ordered AlAs₀.₅Sb₀.₅ in R3m, #160, under biaxial strain of +0.75% in the (0001) plane by MACE-MPA-0 (machine-learned potential) → energy difference ΔE with respect to the unstrained lattice 1.067 meV atom⁻¹, mean biaxial stress (tension positive) 0.854 GPa
GeNi₃Si₄ in R3, #146 by MACE-MPA-0 (machine-learned potential) → elastic constant C11 -84.83 GPa, elastic constant C12 369.9 GPa, elastic constant C13 121.5 GPa, elastic constant C33 168.6 GPa, elastic constant C44 -247.6 GPa
ordered Ta₀.₅Nb₀.₅C in R3̄m, #166 by optB88-vdW → electronic density of states near the Fermi level (within about 0.2 eV) 0.354 states/eV per atom, Fermi velocity averaged over the Fermi surface 6.974 10⁵ m/s
Ta3NbRu4 in Pmmm, at 6 GPa by PBE → electronic density of states near the Fermi level (within about 0.2 eV) 0.845 states/eV per atom
AgAsO₂ in C2, #5 by PBEsol → length of lattice vector a 9.254 angstrom, lattice parameter b 4.456 angstrom, lattice parameter c 6.696 angstrom, theoretical density 5.501 g/cc, average distance from each atom to its closest neighbor 1.896 angstrom, β (conventional cell) 110.1 deg
HfSeTe in P6̄m2, #187, using the MoSeTe cell parameters by rev-vdW-DF2 → electronic density of states near the Fermi level (within about 0.2 eV) 0.723 states/eV per atom
TiWN in P31m, #157, under biaxial strain of -1.2% in the (0001) plane by PBE → length of lattice vector a 5.078 angstrom, lattice parameter c 4.858 angstrom, theoretical density 11.28 g/cc, average distance from each atom to its closest neighbor 2.074 angstrom, shortest W–neighbor distance in the first coordination shell 2.066 angstrom, largest W–ligand distance in the first coordination shell 2.105 angstrom
luzonite Ga₀.₇₅Al₀.₂₅As, under biaxial strain of +2.4% in the (001) plane by RPBE+D4 → theoretical band gap E_g 0.75 eV [observed: Ga0.75Al0.25As (alloy, F-43m): band gap = 1.81 eV (film, 300 K, direct, reflectivity)]
GaAl₂ in P3̄m1, #164, uniaxial [0001] strain of -1.5% by PET-OMAD-S (machine-learned potential) → volume per atom 16.4 Å3/atom
ordered Sn₀.₅Si₂Ge₁.₅C in Cm, #8 by PBEsol → electronic density of states near the Fermi level (within about 0.2 eV) 0.074 states/eV per atom
ordered Al₀.₅Ga₀.₅VSe₄ in C2, #5, under biaxial strain of +0.75% in the (001) plane by PBE (remark: doubtful: it includes the strain energy of another functional's geometry) → energy difference ΔE with respect to the unstrained lattice -3.285 meV atom⁻¹
Mo2S3Se, sheet by r²SCAN (remark: doubtful) → EA 3.92 eV
Th₂Cu in I4/mcm, #140 by rev-vdW-DF2 → electronic density of states near the Fermi level (within about 0.2 eV) 1.153 states/eV per atom
monoclinic SrBiO₃, under biaxial strain of +1.5% in the (001) plane by r²SCAN → theoretical band gap E_g 0.62 eV
Bi2SeTe2 in R-3m by LDA → volume per atom 31.3 Å3/atom
TiFe₃Co₂ in Cmmm, #65, under biaxial strain of -3% in the (010) plane by PBE (remark: doubtful) → magnetization M 1.49 μ_B/atom
ordered Mg₀.₅Zn₀.₅O in R3m, #160 by r²SCAN → formation enthalpy -2.23 eV atom⁻¹
CoZn in P-6m2 by MACE-MPA-0 (machine-learned potential) → volume per atom 12.3 Å3/atom
YAlO₃ in R3̄, #148 by PBEsol → length of lattice vector a 5.213 angstrom, lattice parameter c 14.29 angstrom, theoretical density 4.856 g/cc, average distance from each atom to its closest neighbor 1.971 angstrom, shortest Y–neighbor distance in the first coordination shell 2.165 angstrom, largest Y–ligand distance in the first coordination shell 2.370 angstrom [observed: YAlO3 (orthorhombic perovskite, Pnma): density = 5.35 g/cm³]
PdPt2Co3O6 in C2/m, -1.2% biaxial strain in the (001) plane by PBE → electronic density of states near the Fermi level (within about 0.4 eV) 0.270 states/eV per atom
cubic SrTiO₃, under an applied pressure of 16 GPa by PET-MAD-S 1.6 (machine-learned potential) (remark: without LO-TO splitting) → highest phonon wavenumber at q = 0 (without LO–TO splitting) 615 1/cm [observed: SrTiO3 (cubic perovskite, Pm-3m) at ambient pressure: highest zone-centre phonon = 546 cm⁻¹ (earlier experimental reports)]
YNi3Al4O12 in Im-3 by PBE+U → magnetization M 0.05 μ_B/atom
CeBa2NbO6 in P4/mmm by PBE → magnetization M 0.03 μ_B/atom
C49 TiSi₂, under biaxial strain of +1.5% in the (010) plane by PET-MAD-S 1.6 (machine-learned potential) → energy difference ΔE with respect to the unstrained lattice 6.440 meV atom⁻¹, mean biaxial stress (tension positive) 4.847 GPa